Simulation summary

## rock-salt KI
RPBE results
calculated minimum direct band gap: 4.032 eV
measured: band gap 6.1 eV

## cubic TlPbI$_{3}$ (Pm$\bar{3}$m), pressure: 2 GPa
GW (G₀W₀@PBE) results
calculated minimum direct band gap: 1.167 eV
measured: TlPbI3 (Cmcm) at ambient pressure: band gap 2.25 eV (single crystal)

## parascandolaite (KMgF$_{3}$), biaxially strained by +2.4% in the (001) plane
AM05 results
calculated minimum direct band gap: 7.083 eV

## MgCd3Zn4O8 (Pm), +2.25% uniaxial strain along [001], other dimensions held
B3LYP results
calculated minimum direct band gap: 2.157 eV